{"compound": "Ca2MgSe3", "space_group": "P-3m1", "method": "DFT (LDA)", "lowest zone-center optical phonon frequency (negative if imaginary) [1/cm]": 96.52}
{"compound": "As4Ba3In2", "space_group": "C2/m", "method": "DFT (LDA)", "ΔH_f [eV atom⁻¹]": -0.95}
{"compound": "Ru2TiV", "space_group": "P4/mmm", "method": "AM05", "remark": "doubtful: it includes the strain energy of another functional's geometry", "alloy formation enthalpy from the Pm-3m parent compounds VRu and TiRu [meV atom⁻¹]": 7.771}
{"compound": "Al3As4Ga5Sb4", "space_group": "Amm2", "system": "uniaxial ε_[100] = +3%, ε_⊥ = 0", "method": "DFT-r2SCAN", "ΔE vs. the undeformed cell [meV atom⁻¹]": 8.388, "tension-positive uniaxial stress [GPa]": 3.364}
{"compound": "ZnS", "space_group": "P3m1", "system": "+2% biaxial strain in the (11-20) plane", "method": "r2SCAN+rVV10", "ΔE vs. the undeformed cell [meV atom⁻¹]": 6.985, "average in-plane stress (σ_xx + σ_yy)/2 (tensile > 0) [GPa]": 2.871}
{"compound": "BaC2Co2", "space_group": "I4/mmm", "method": "DFT-PBEsol", "elastic stiffness constant C33 [GPa]": 220.3, "elastic stiffness constant C44 [GPa]": 55.45, "Voigt-Reuss-Hill Poisson ratio ν_VRH": 0.246, "longitudinal sound speed in the polycrystalline material [km s⁻¹]": 6.023, "v_t (polycrystal) [km s⁻¹]": 3.494, "Debye temperature from elastic constants [K]": 491.3}
{"compound": "MgAg2Zn", "space_group": "P4/mmm", "method": "DFT-HSE06", "remark": "doubtful", "mean Fermi velocity ⟨v_F⟩ [10⁵ m/s]": 14.52}
{"compound": "BaLaSi2Zn2", "space_group": "C2/m", "method": "SOGGA", "density of states within about 0.4 eV of the Fermi energy [states/eV per atom]": 0.540}
{"compound": "N2SiZn", "space_group": "R3m", "system": "at a pressure of 2.5 GPa", "method": "DFT-r2SCAN", "volume per atom [Å³/atom]": 10.3}
{"compound": "Ti2TaNbCu8", "space_group": "C2/m", "system": "+2% biaxial strain in the (010) plane", "method": "DFT (LDA)", "density of states within about 0.4 eV of the Fermi energy [states/eV per atom]": 0.454}
{"compound": "wurtzite CdTe", "space_group": "P63mc", "system": "+1% uniaxial strain along [0001], other dimensions held", "method": "optB88-vdW", "lowest zone-center optical phonon frequency (negative if imaginary) [1/cm]": 28.90}
{"compound": "B2 AlPd", "space_group": "Pm-3m", "system": "-1.2% (001) biaxial strain", "method": "DFT-HSE06", "remark": "doubtful: the k-mesh, or the interpolation on it, may be too coarse", "lowest zone-center optical phonon frequency (negative if imaginary) [1/cm]": 230.2}
{"compound": "AgIn3Rh2", "space_group": "P4/mmm", "method": "DFT (LDA)", "volume per atom [Å³/atom]": 17.0}
{"compound": "Ge3Sn6C", "space_group": "R3m", "method": "DFT-r2SCAN", "remark": "without LO-TO splitting", "ω_max(Γ) [1/cm]": 532}
{"compound": "CNbSnTa", "space_group": "P-3m1", "system": "in the unit cell of VNbCSn", "method": "DFT-r2SCAN", "bulk resistivity at room temperature [uOhm cm]": 14.1}
{"compound": "Ge3C", "space_group": "P3m1", "system": "-2.4% biaxial strain in the (10-10) plane, other dimensions held", "method": "DFT (LDA)", "density of states within about 0.2 eV of the Fermi energy [states/eV per atom]": 0.209, "mean Fermi velocity ⟨v_F⟩ [10⁵ m/s]": 4.584, "ΔE vs. the undeformed cell [meV atom⁻¹]": 16.44, "average in-plane stress (σ_xx + σ_yy)/2 (tensile > 0) [GPa]": -6.799}
{"compound": "Cd4SSe3", "space_group": "Pm", "system": "-1.6% biaxial strain in the (001) plane", "method": "DFT-r2SCAN", "volume per atom [Å³/atom]": 27.6}
{"compound": "Cu3PSe4", "space_group": "P-43m", "method": "PET-OMAD-S (machine-learned potential)", "volume per atom [Å³/atom]": 20.0, "lab value": "Cu3PSe4 (Pmn21): volume = 20.39 Å³/atom (diffraction)"}
{"compound": "La2RhPd", "space_group": "P4/mmm", "method": "DFT-PBEsol", "resistivity–mean free path product in the basal plane [10⁻¹⁶ Ω m²]": 12.01, "ρ × λ parallel to the c axis [10⁻¹⁶ Ω m²]": 15.11, "Voigt-Reuss-Hill Poisson ratio ν_VRH": 0.412, "longitudinal sound speed in the polycrystalline material [km s⁻¹]": 3.477, "v_t (polycrystal) [km s⁻¹]": 1.347, "Debye temperature from elastic constants [K]": 160.4}
{"compound": "LaY4", "space_group": "I4/m", "method": "rev-vdW-DF2", "volume per atom [Å³/atom]": 32.9}
{"compound": "CGe2Si5", "space_group": "I-42m", "system": "[110], [001] shear strain component = +0.75%", "method": "DFT-HSE06", "mean distance to the closest neighbouring atom [Å]": 2.105, "shortest C–X distance (X in the first shell) [Å]": 1.945, "maximum distance from C to its first-shell neighbors [Å]": 1.951}
{"compound": "In2GaAlSb3P", "space_group": "P1", "method": "HISS+SOC", "theoretical band-gap energy [eV]": 1.06}
{"compound": "BGa3N2P2", "space_group": "P-4m2", "method": "DFT (LDA)", "lowest zone-center optical phonon frequency (negative if imaginary) [1/cm]": 119.1}
{"compound": "CsHgKTe", "space_group": "F-43m", "method": "DSH", "theoretical E_g (direct) [eV]": 2.959}